Computed values

Calculations on PtCo3GeSi3 (Pm) (+2.4% equibiaxial strain in (001)) with DFT-PBE yield a lattice constant a of 5.425 Å, a length of lattice vector b of 3.335 Å, a cell length c of 5.897 Å, a density of 8.231 g/cm3, an average nearest-neighbour interatomic distance of 2.327 Å and a shortest Ge–neighbor distance in the first coordination shell of 2.373 Å. With DFT-PBEsol, we obtain for NbPSe (Immm) (+3% [010] uniaxial strain) a lattice constant a of 3.403 Å, a length of lattice vector b of 4.950 Å, a cell length c of 12.30 Å, a density of 6.505 g/cm3, an average nearest-neighbour interatomic distance of 2.559 Å and a shortest P–neighbor distance in the first coordination shell of 2.385 Å. In the lab, NbPSe (Immm) shows a = 3.462, b = 4.821, c = 12.33 Å (diffraction, on the paper's own axes). With DFT-PBEsol, we obtain for BaPbF6 (barium hexafluoroplumbate) (R-3m) a lattice constant a of 7.610 Å, a cell length c of 7.576 Å, a density of 6.011 g/cm3 and an average nearest-neighbour interatomic distance of 2.173 Å. Experiment gives it a = 7.45, c = 7.53 Å (diffraction). Calculations on MnNbSi2 (P21) (+0.8% [010] uniaxial strain) with DFT-PBEsol yield a lattice constant a of 4.738 Å, a length of lattice vector b of 4.844 Å, a cell length c of 4.763 Å, a density of 6.202 g/cm3, an average nearest-neighbour interatomic distance of 2.385 Å and a shortest Mn–neighbor distance in the first coordination shell of 2.289 Å. With PBE+U, we obtain for TlCrF5 (Pmn21) a lattice constant a of 8.515 Å, a length of lattice vector b of 7.862 Å and a cell length c of 6.872 Å. Calculations on Ca4Mn2Fe7O17 (P1) with PBE+U yield a lattice constant a of 6.097 Å, a length of lattice vector b of 6.104 Å and a cell length c of 11.51 Å. Calculations on HfTi3Si8 (C222) (-1% equibiaxial strain in (001)) with DFT-PBEsol yield a lattice constant a of 8.201 Å, a length of lattice vector b of 8.532 Å, a cell length c of 4.850 Å, a density of 5.351 g/cm3, an average nearest-neighbour interatomic distance of 2.525 Å and a shortest Hf–neighbor distance in the first coordination shell of 2.610 Å. With DFT-PBEsol, we obtain for Fe3P (triiron phosphide) (I-4) (-0.5% [001] uniaxial strain) a lattice constant a of 8.911 Å, a cell length c of 4.292 Å, a density of 7.737 g/cm3, an average nearest-neighbour interatomic distance of 2.228 Å, a shortest Fe–neighbor distance in the first coordination shell of 2.210 Å and a largest Fe–ligand distance in the first coordination shell of 2.864 Å. In the lab, unstrained Fe3P (I-4) shows a density of 7.132 g/cm³ (X-ray). In the lab, unstrained Fe3P (tetragonal, I-4) shows a = 9.108 Å. With DFT-PBE, we obtain for a sheet of YTe3 (yttrium tritelluride) a lattice constant a of 4.341 Å, an average nearest-neighbour interatomic distance of 3.138 Å and a geometric thickness (center to center of the outermost atoms) of 9.162 Å. Calculations on Ir5NiZn6B3 (Cmcm) with DFT-PBE yield a lattice constant a of 2.827 Å, a length of lattice vector b of 26.41 Å and a cell length c of 10.23 Å. Calculations on PdZnP4 (Pc) (-2% [001] uniaxial strain) with DFT-PBEsol yield a lattice constant a of 5.957 Å, a length of lattice vector b of 4.878 Å, a cell length c of 7.411 Å, a density of 4.952 g/cm3, an average nearest-neighbour interatomic distance of 2.246 Å and a shortest P–neighbor distance in the first coordination shell of 2.198 Å. With PBE+D3(BJ), we obtain for Bi4Sb2Te9 (C2/m) a lattice constant a of 20.29 Å, a length of lattice vector b of 4.347 Å, a cell length c of 14.21 Å, a density of 7.486 g/cm3, an average nearest-neighbour interatomic distance of 3.065 Å and a β (conventional cell) of 127.9 degrees. With DFT-r2SCAN, we obtain for brannerite-type ZnV2O6 (C2/m) a lattice constant a of 9.260 Å, a length of lattice vector b of 3.495 Å, a cell length c of 6.574 Å, a density of 4.431 g/cm3, an average nearest-neighbour interatomic distance of 1.746 Å and a β (conventional cell) of 112.0 degrees. In the lab, it shows a = 9.245, b = 3.528, c = 6.573 Å (powder XRD, on the paper's own axes). In the lab, ZnV2O6 (C2) shows a density of 4350 kg/m³. With DFT-PBEsol, we obtain for Ba3B2N4 (barium nitridoborate) (P212121) a lattice constant a of 4.207 Å, a length of lattice vector b of 10.97 Å, a cell length c of 14.60 Å, a density of 4.827 g/cm3, an average nearest-neighbour interatomic distance of 1.806 Å and a shortest B–neighbor distance in the first coordination shell of 1.341 Å. In experiments on it, a = 4.247, b = 11.056, c = 14.757 Å (diffraction, on the paper's own axes). With DFT-PBE, we obtain for PtNi3Ge2Si2 (Pm) (at p = 1.5 GPa) a lattice constant a of 5.375 Å, a length of lattice vector b of 3.484 Å, a cell length c of 5.838 Å, a density of 8.697 g/cm3, an average nearest-neighbour interatomic distance of 2.348 Å and a shortest Pt–neighbor distance in the first coordination shell of 2.369 Å. Calculations on Ti4V3N7 (C2/m) with DFT-r2SCAN yield a lattice constant a of 9.753 Å, a length of lattice vector b of 2.950 Å, a cell length c of 8.969 Å, a density of 5.717 g/cm3, an average nearest-neighbour interatomic distance of 2.056 Å and a β (conventional cell) of 95.27 degrees.